DFT results

cubic LaAlO3 (space group Pm-3m), -0.8% uniaxial strain along [111] | DFT (PBE) | volume per atom: 11 Å³/atom; vs measured: unstrained LaAlO3 (Pm-3m): volume = 11.08 Å³/atom (diffraction)
wurtzite ZnO | DFT (PBEsol) | energy relative to zinc blende: -6.83 meV/atom
CrTi2HfN4 (space group Pmmm), +2% biaxial strain in the (001) plane, other dimensions held | DFT (PBEsol) | N(E) within ~0.2 eV of EF: 0.405 states/eV per atom | spin polarization ratio near the Fermi energy: -5.36 % | largest local magnetic moment (spin contribution): 1.908 μ_B | strain energy: 15.27 meV/atom | direction-averaged in-plane stress σip (positive for tension): 12.36 GPa
HfGe2SiO8 (space group P3) | DFT (PBE) | heat of formation: -2.2 eV atom⁻¹
CdZn5S6 (space group P3m1), +1% biaxial strain in the (0001) plane | PBEsol+D3 | directional harmonic mean hole mass ⟨1/mh*⟩⁻¹: 0.547 mₑ
ordered Hf0.5Ti0.5Si0.5Ge0.5 (space group Pmm2), at 8 GPa | MACE-MPA-0 (machine-learned potential) | volume per atom: 16 Å³/atom
RbCu2FeO3 (space group Pnma) | PBE+U | cell parameter a: 9.567 Å | b: 8.138 Å | c-axis length: 6.229 Å
Sr2ZrSnO6 (space group I4/m), +1% biaxial strain in the (110) plane | rigid-ion Morse (force field) | volume per atom: 14 Å³/atom
ordered W0.25Mo0.75O3, 2D sheet, +0.5% uniaxial strain in its plane, at right angles to a shortest lattice vector | rev-vdW-DF2 (remark: doubtful) | E_vac − EF: 8.2 eV
Fe4RhCo3 (space group P4/mmm) | MACE-MPA-0 (machine-learned potential) (remark: without LO-TO splitting) | ω_max(Γ): 269 1/cm
ordered Cd0.5Hg0.5Te (space group P3m1), at 4 GPa | DFT (PBE) | volume per atom: 33 Å³/atom
Hf2CN (space group P-3m1) | DFT (PBEsol) | volume per atom: 12 Å³/atom
Nb5MoC3N3 (space group P3m1), +1.5% biaxial strain in the (0001) plane | DFT (r2SCAN) | cell parameter a: 3.058 Å | c-axis length: 16.37 Å | D_calc: 7.999 g/cm3 | ⟨dNN⟩: 2.200 Å | shortest Nb nearest-neighbour distance: 2.175 Å | maximum first-shell Nb–neighbour separation r_max: 2.321 Å
ordered BaZr0.5Ti0.5O3 (space group P4/mmm) | RPBE (remark: doubtful) | effective mass of electrons: 0.72 mₑ
CuCrS2 (space group R-3m) | PBEsol+U | net spin moment: 0.0 μB per atom
WMo3S6Se2 (space group P3m1), +1% biaxial strain in the (0001) plane | PET-OMAD-S+D3(BJ) (machine-learned potential) | strain energy: 2.978 meV/atom | direction-averaged in-plane stress σip (positive for tension): 2.788 GPa